Simulation summary

Sm2Fe15Co2 (Cm) / r²SCAN (remark: 4f moments left out) / magnetic moment per atom: 2.19 μ_B/atom
MgCoSi2 (010) surface (Cmcm) / RPBE (remark: on (010), O next to Mg, H to Mg and Si) / ΔE‡(H2O* dissociation, RPBE): 0.39 eV / transition-state energy E_TS for dissociative adsorption of H2O with the RPBE functional: -0.33 eV
ZrBr2Cl2 (P2/c) / r2SCAN+rVV10 / theoretical E_gap: 3.30 eV
BaAg2MnV2O8 (P-3) / r2SCAN+U / shear modulus of elasticity: 30 GPa / Young's modulus E: 81 GPa
Pb15CoTe24 (P1) / r2SCAN+rVV10 / shear modulus of elasticity: 12 GPa / Young's modulus E: 31 GPa
ZnHfO3 (R3c) / HSE / magnetic moment per atom: 0.00 μ_B/atom
V9Zn (Cmmm) / r²SCAN / volume: 13.3 Å³ per atom
Er3CuSnS7 (P63) / r2SCAN+rVV10 (remark: 4f moments left out) / magnetic moment per atom: 0.00 μ_B/atom
ZrPtSi (Pnma) / r²SCAN / bulk modulus B_0: 196 GPa
stannite-type CuZn2InSe4 (102) surface / RPBE / RPBE-calculated hydrogen adsorption energy ΔE_H*: 0.59 eV
smirnite (Bi2O2(TeO3)) / HSE / theoretical E_gap: 3.14 eV; vs experiment: band gap 3.21 eV
AgMg2GaTe4 (I-42m) / an optimally tuned hybrid with spin-orbit coupling / theoretical E_gap: 2.44 eV